| Compound | Space group | Case | observed | Functional | Remark | Result |
|---|---|---|---|---|---|---|
| CuNi₆Ge | P6̄m2, no. 187 | - | - | DFT (PBEsol) | - | total magnetic moment per atom 0.2 Bohr magnetons per atom |
| Nb₄Ti₂ZrHfGe₄ | Amm2, no. 38 | pressurized to 8 GPa | - | DFT (r2SCAN) | - | distance from zirconium to the furthest atom in its first coordination sphere 2.714 angstrom; relative change in volume ΔV/V0 -4.633 % |
| Ni₉Mn₂Hf | P4/mmm, no. 123 | under uniaxial strain of +1.5% in the [100] direction, other dimensions fixed | - | DFT (PBEsol) | - | total magnetic moment per atom 0.7 Bohr magnetons per atom |
| Ag₂Pt₉Cr | P4/mmm, no. 123 | treated as non-magnetic | - | HSE03 | doubtful: it includes the strain energy of another functional's geometry | ΔE vs. ferromagnetic start 2116 meV per Cr atom |
| Zn₂HgCdS₄ | I4̄2m, no. 121 | in the MgHgZn₂S₄ lattice | - | DFT (PBEsol) | - | computed band gap Eg 1.0 eV |
| Zr3PdNiCuAl3 | P-6 | +0.75% biaxial strain in the (11-20) plane | - | r²SCAN+rVV10 | - | average volume per atom 17 A^3/atom |
| SnTiS₂Se₂ | Cm, no. 8 | -0.8% uniaxial deformation along [010] | - | DFT (r2SCAN) | - | DOS within ~0.2 eV of EF 0.189 states/eV per atom |
| AsCl5 | C2/m | at 0.5 GPa | - | HSE06+D3 | doubtful | directionally averaged hole effective mass (harmonic mean) 1.522 m_e |
| SnPt | Pm3̄m, no. 221 | - | SnPt (P63/mmc): volume = 19.91 Å³/atom (diffraction) | MACE-MPA-0 (machine-learned potential) | - | average volume per atom 19 A^3/atom |
| Sb2CuTe4 | P3m1 | - | - | DFT-LDA | - | average volume per atom 29 A^3/atom |
| KGaPbS4 | I-4 | on the lattice of KGaSnS4 | - | vdW-DF-cx | - | electron band mass 0.68 m_e |
| PdCoFe | Pnma, no. 62 | - | - | DFT (PBEsol) | - | polycrystalline longitudinal elastic wave velocity vl 5.253 km/s; vt (polycrystal) 2.397 km/s; Debye temperature ΘD from the average sound velocity 348.6 K |
| VTe₃ | Cmcm, no. 63 | pressurized to 2 GPa | - | rev-vdW-DF2 | - | average volume per atom 24 A^3/atom |
| AgNi₂S₄ | P2/m, no. 10 | biaxially strained by -2.4% in the (001) plane, cell otherwise fixed | - | PET-OMat-S (machine-learned potential) | - | strain energy per atom 11.82 meV per atom; mean in-plane stress σ∥ (positive = tensile) -4.759 GPa |
| ordered Mg₀.₅Zn₀.₅Se | R3m, no. 160 | - | - | DFT (r2SCAN) | - | lowest Γ-point phonon frequency excluding acoustic modes (imaginary reported as negative) 42.13 cm^-1; mean clamped-ion dielectric constant 5.244; isotropically averaged refractive index n(λ → ∞) 2.290; optical birefringence (extraordinary minus ordinary) -0.051 |
| ordered In₀.₈Al₀.₂As | Cm, no. 8 | (100)-plane biaxial strain: -1.5% | - | MACE-MPA-0 (machine-learned potential) | - | average volume per atom 28 A^3/atom |